Computed values

MgZr3Os2 (P4/mmm) / DFT-r2SCAN / bulk elastic modulus: 137 GPa
GdCuZn (Pnma) / DFT-PBE / bulk elastic modulus: 69 GPa
lutetium monosilicide (Cmcm) / DFT-r2SCAN / bulk elastic modulus: 102 GPa
Li4YbAs2 (R-3m) / r²SCAN+rVV10 / bulk elastic modulus: 44 GPa
Li3SiB2C2 (P3m1) / DFT-r2SCAN / bulk elastic modulus: 123 GPa
Gd2CI (P63/mmc) / DFT-r2SCAN / bulk elastic modulus: 67 GPa
MgSiO2(OH)2 (P21/c) / r²SCAN+rVV10 / bulk elastic modulus: 197 GPa
Heusler LuAu2In / DFT-r2SCAN / bulk elastic modulus: 109 GPa [lab value: bulk modulus = 112.5 GPa (powder)]
SrInGaH2 (P3m1) / DFT-r2SCAN / bulk elastic modulus: 43 GPa
KNaCd2P2 (Pnnm) / DFT-r2SCAN / bulk elastic modulus: 33 GPa
TiRh5As (P4/mmm) / DFT-r2SCAN / bulk elastic modulus: 228 GPa
SrGa2 (P6/mmm) / DFT-r2SCAN / bulk elastic modulus: 48 GPa
LuNiSi (Pnma) / DFT-r2SCAN / bulk elastic modulus: 131 GPa
Ni2ZnP (Pmn21), no spin / DFT-r2SCAN / bulk elastic modulus: 149 GPa
nickel metaborate (C2) / r²SCAN+U / bulk elastic modulus: 196 GPa
Ti5Sb2S3 (R-3m) / DFT-PBE / bulk elastic modulus: 115 GPa